First-principles data

Q: What does DFT (PBEsol) give for orthorhombic Ag₂SiO₃ (Pmmn)?
A: The ΔE_f is -1.31 eV/atom.

Task: estimate the DFT-LDA result for zinc-blende SiC.
Answer: ΔE_f -0.28 eV/atom
Experiment gives SiC (F-43m) a formation enthalpy of -62.7 kJ/mol (3C, 298 K).

Q: What does MACE-MPA-0 (machine-learned potential) give for rhombohedral Li₂HgSi₂O₆ (R3̄)?
A: The ΔE_f is -1.98 eV/atom.

Task: estimate the DFT-LDA result for rhombohedral Hf₂Zr₂SnSe₁₀ (R3̄m) (remark: doubtful: it includes the strain energy of another functional's geometry).
Answer: ΔE_f -0.93 eV/atom

Q: What does DFT (PBEsol) give for tetragonal HfTiN₂ (P4/mmm)?
A: The ΔE_f is -1.93 eV/atom.

Task: estimate the DFT (PBE) result for monoclinic Sr₂HfSnO₆ (C2/m) (remark: doubtful: it includes the strain energy of another functional's geometry).
Answer: ΔE_f -2.77 eV/atom

Q: What does DFT (PBE) give for rhombohedral Li₅Mg₇Fe₄ (R3m)?
A: The ΔE_f is 0.23 eV/atom.

Task: estimate the DFT (PBEsol) result for monoclinic Ti₇IrSi₈ (Pm).
Answer: ΔE_f -0.78 eV/atom

Q: What does BLYP give for rhombohedral Cs₂CdS₂O₆ (R3̄m)?
A: The ΔE_f is -1.57 eV/atom.

Task: estimate the DFT-LDA result for AgBiSCl2 (Cmcm) (remark: doubtful: it includes the strain energy of another functional's geometry).
Answer: ΔE_f -0.74 eV/atom

Q: What does DFT (PBEsol) give for rhombohedral BiFeO₃ (R3m)?
A: The ΔE_f is -1.24 eV/atom.

Q: What does DFT (PBE) give for hexagonal HfZrN₂ (P6̄m2) (P6̄m2 ordered phase, 17% dissimilar pairs)?
A: The ΔE_f is -1.71 eV/atom.

Q: What does PET-OMAD-S (machine-learned potential) give for hexagonal HfMoN₂ (P6̄m2)?
A: The ΔE_f is -1.08 eV/atom.

Task: estimate the PBE+D3 result for ZnAuAlO4 (R3m) (remark: doubtful: it includes the strain energy of another functional's geometry).
Answer: ΔE_f -1.36 eV/atom

Task: estimate the DFT (PBE) result for trigonal CdHgTe₂ (P3m1) (P3m1 ordered phase, 25% dissimilar pairs).
Answer: ΔE_f -0.30 eV/atom

Q: What does DFT (PBEsol) give for ZrPt7Si8 (Pm)?
A: The ΔE_f is -0.69 eV/atom.

Q: What does DFT (PBEsol) give for monoclinic Ni₄Hg₃Si₃ (Pm)?
A: The ΔE_f is -0.19 eV/atom.

Q: What does r2SCAN meta-GGA give for tetragonal TiVO₄ (I4̄m2) (remark: doubtful: it includes the strain energy of another functional's geometry)?
A: The ΔE_f is -2.92 eV/atom.

Q: What does DFT (PBEsol) give for MgCd2S3 (Pmn21)?
A: The ΔE_f is -0.88 eV/atom.

Task: estimate the DFT (PBE) result for FeCoNi (P3m1).
Answer: ΔE_f 0.02 eV/atom

Task: estimate the WC result for rhombohedral ZrGe₂N₄ (R3m).
Answer: ΔE_f -0.63 eV/atom

Task: estimate the PBE+U result for rhombohedral EuNb₆Sn₄Ge (R3̄m).
Answer: ΔE_f -0.24 eV/atom

Task: estimate the DFT (PBEsol) result for Co3S4 (Fd-3m).
Answer: ΔE_f -0.57 eV/atom
Measurements on Co3S4 (Fd-3m) find a formation enthalpy of -360 kJ/mol, or -0.53 eV/atom (298 K, thermochemical tables).

Task: estimate the PET-OMat-S (machine-learned potential) result for cubic Cu₂Se (Fm3̄m).
Answer: ΔE_f 0.02 eV/atom
In the lab, it shows a formation enthalpy of -55 kJ/mol (α cubic).

Task: estimate the r²SCAN+rVV10 result for tetragonal ScBa₂BiO₆ (P4/mmm) (P4/mmm ordered phase, 67% dissimilar pairs) (remark: doubtful: it includes the strain energy of another functional's geometry).
Answer: ΔE_f -2.75 eV/atom

Q: What does LAK give for CoPt2NiGe4 (Pm) (remark: doubtful: it includes the strain energy of another functional's geometry)?
A: The ΔE_f is -0.24 eV/atom.

Q: What does DFT (PBEsol) give for LiScO2 (Pnma)?
A: The ΔE_f is -3.02 eV/atom.

Q: What does DFT (PBEsol) give for ZrTa2C3 (P2/m)?
A: The ΔE_f is -0.79 eV/atom.

Task: estimate the r2SCAN meta-GGA result for trigonal Ta₂MoN₃ (P3).
Answer: ΔE_f -1.03 eV/atom

Task: estimate the DFT (PBE) result for FePt2Ni4 (R-3m).
Answer: ΔE_f -0.01 eV/atom

Task: estimate the rev-vdW-DF2 result for monoclinic HfZrSiPd (Pm).
Answer: ΔE_f -0.71 eV/atom

Task: estimate the rev-vdW-DF2 result for monoclinic PdAs₆H₁₂O₄ (C2/m).
Answer: ΔE_f -0.22 eV/atom